DFT results

compound, space group, system, experiment, theory, remark, ionization potential [eV]
NaZnAsO4, I-4, "(100) surface, 10.2 Å film", -, r²SCAN, -, 7.21
Pb7S2Se2Te3(110) slab, P-1, 8.5 Å slab, -, HSE, -, 5.01
Bi2SSe2, -, "neutral Se vacancy (6-fold site) in a sheet, 35-atom cell", -, HISS, doubtful, 6.20
Ga2InBAs4(11-20) slab, R3m, 3.9 Å slab, -, HSE03, -, 5.64
VZnLa2O6(11-20) slab, R-3, 5.6 Å slab, -, r2SCAN+D3(BJ), -, 3.81
RaSb2O6, P-31m, "(10-11) surface, 11.0 Å film", -, r2SCAN+D4, -, 6.97
BaAg2GeS4, I222, "(100) surface, 10.0 Å film", -, GGA-PBEsol, doubtful: a label or description may not fit the structure that was computed, 5.07
In2GaAl2As5, C2, "(100) surface, 18.5 Å film", -, r²SCAN, -, 4.83
Zr2PtSi2, P4/mbm, "(100) surface, 6.3 Å film", -, r²SCAN, -, 3.82
rutile TiO2, P42/mnm, "(001) surface, 7.4 Å film", "ionisation energy = 7.57 eV (single crystal, (001) face, UPS work function plus XPS valence-band edge)", GGA-PBEsol, -, 5.70
ZrTeS4, P2/m, "sheet, 2 ML", -, optB86b-vdW, -, 6.10
In2Bi2Sb2Te9, Cm, "sheet, 2 ML", -, PBEsol+D3, -, 4.89